hexagonal SrAuAs (P-6m2) was studied in DFT-HSE06, where its density of states within about 0.2 eV of the Fermi energy equals 0.145 states/eV per atom.
Within WC, cubic Co2AlSi (Fm-3m) (AFM, alternating (110) planes) is found to have a magnetic moment per atom of 0.00 μ_B/atom.
rhombohedral Zr4Te3SeH4I4 (R3m) was studied in SCAN+rVV10, where its theoretical direct band gap equals 1.952 eV.
Within DFT-PBEsol, orthorhombic Sc2Zn5In (Amm2) is found to have an enthalpy of formation of -0.30 eV per atom.
rhombohedral MgHg5Te6 (R32) was studied in SevenNet-l3i5 (machine-learned potential), where its enthalpy of formation equals -0.19 eV per atom.
Within DFT-r2SCAN, trigonal Cd3Zn3Se5Te (P3m1) (remark: doubtful: two programs disagree under PBEsol) is found to have a harmonic mean of the directional hole effective masses of 0.312 m_0.
Within DFT-r2SCAN, rhombohedral KTaO2 (R3m) is found to have a theoretical direct band gap of 1.916 eV.
Within MACE-MPA-0 (machine-learned potential), SrCuCd2F8 (Cmmm) is found to have a G_H of 19.96 GPa, a VRH Young's modulus of 53.84 GPa, a Poisson's ratio (Voigt–Reuss–Hill average) of 0.349, a polycrystalline longitudinal sound velocity of 4.342 km s⁻¹, a polycrystalline shear wave velocity of 2.093 km s⁻¹ and a θ_D^el of 277.8 K.
Within DFT-r2SCAN, zinc-blende HgSe (F-43m) (+3.6% shear strain between [110] and [001]) is found to have a ⟨d_NN⟩ of 2.681 Å, a shortest Hg nearest-neighbour distance of 2.681 Å and a longest Hg–neighbour distance in the first coordination sphere of 2.683 Å.
Cd4Ga6O12S (I-43m) was studied in DFT-r2SCAN, where its electron effective mass equals 0.27 m_0.
Within DFT (LDA), trigonal Mo3Pt2NiSi3 (P3m1) is found to have a cell volume per atom of 15.8 Å^3/atom.
Within DFT (LDA), trigonal SrBa2Te3 (P-3m1) (remark: doubtful: it includes the strain energy of another functional's geometry) is found to have an enthalpy of formation of -1.76 eV per atom.
monoclinic CsRbO2 (C2/c) (lattice parameters set to CsKO2 values) was studied in DFT-r2SCAN, where its electron effective mass equals 0.99 m_0.
Within r2SCAN+rVV10, triclinic PtSe5SF2 (P1) is found to have a cell volume per atom of 22.0 Å^3/atom.
Within r2SCAN+D4, monoclinic C5H12N2S (P21/c) (at 0.5 GPa) (remark: doubtful) is found to have an electron effective mass of 3.15 m_0.
rhombohedral graphite (carbon) was studied in TASK, where its optical reflectance for 589 nm light equals 26.15 %, its n at 589 nm equals 2.430, its extinction coefficient κ (λ = 589 nm) equals 1.181, its n at 193 nm equals 0.814 and its extinction coefficient κ (λ = 193 nm) equals 0.901. Experimentally, C (diamond, Fd-3m) has a refractive index of 2.4 (optical).
cubic TiV4Nb (F-43m) was studied in PET-OMat-S (machine-learned potential), where its lowest optical-branch frequency at the BZ center (negative for an imaginary mode) equals 162.9 1/cm.
rhombohedral In2GaAlP4 (R3m) was studied in DFT-PBEsol, where its electron effective mass equals 0.11 m_0.
Ba4Mg3Cd (P4/mmm) was studied in PET-OMAD-S (machine-learned potential) (remark: without LO-TO splitting), where its top zone-centre optical mode equals 154 1/cm.
Within mBEEF, tetragonal W2MoGa2 (P4/mbm) is found to have a theoretical E_g of 0.00 eV.
Zn2Cd3Se3Te2 (R3m) was studied in Stillinger-Weber (force field), where its lowest optical-branch frequency at the BZ center (negative for an imaginary mode) equals 33.47 1/cm.
Within LAK, tetragonal BaAg2As2 (I4/mmm) is found to have a density of states within about 0.2 eV of the Fermi energy of 0.299 states/eV per atom.
Within MACE-MPA-0 (machine-learned potential), Y2Ni3AlGe4 (P-4m2) is found to have a cell volume per atom of 16.7 Å^3/atom.
orthorhombic Zr2N2Te (Immm) (ε_biax = +3% in the (001) plane) was studied in DFT-r2SCAN, where its median photon energy of the optical transitions equals 4.135 eV, its strain energy E_s equals 26.47 meV/atom and its average in-plane normal stress (+ tensile, − compressive) equals 7.084 GPa.
L10 CoPt (+4.5% biaxial (001) strain at constant perpendicular cell length) was studied in DFT (LDA), where its magnetic moment per atom equals 1.14 μ_B/atom. Experimentally, unstrained CoPt (P4/mmm) has a net moment of 1.2 μB/atom.
Within DFT (LDA), orthorhombic SnIn2GeP4 (Fmm2) (ε_biax = +1.5% in the (001) plane) is found to have a density of states within about 0.2 eV of the Fermi energy of 0.119 states/eV per atom.
orthorhombic perovskite magnesium metagermanate was studied in SG4, where its lowest optical-branch frequency at the BZ center (negative for an imaginary mode) equals -58.01 1/cm.
trigonal Mn2Ir3Ge (P-3m1) (at 6 GPa) was studied in PBEsol+DMFT, where its theoretical E_g equals 0.00 eV.
orthorhombic Ag3AlF8 (C222) (uniaxial [100] strain of -2%) was studied in r2SCAN-L, where its density of states within about 0.4 eV of the Fermi energy equals 0.522 states/eV per atom.
Within DFT-r2SCAN, trigonal FeCo9Pd2 (P3m1) is found to have a magnetic moment per atom of 1.65 μ_B/atom.
trigonal SnPt2SSe5 (P3m1) (ε_biax = +2% in the (0001) plane) was studied in TM, where its density of states within about 0.2 eV of the Fermi energy equals 0.125 states/eV per atom.
orthorhombic tungsten disilicide (Pnma) (ε_biax = -1.6% in the (001) plane) was studied in DFT-r2SCAN, where its longest Si–neighbour distance in the first coordination sphere equals 2.913 Å and its strain perpendicular to the (001) plane equals 0.690 %.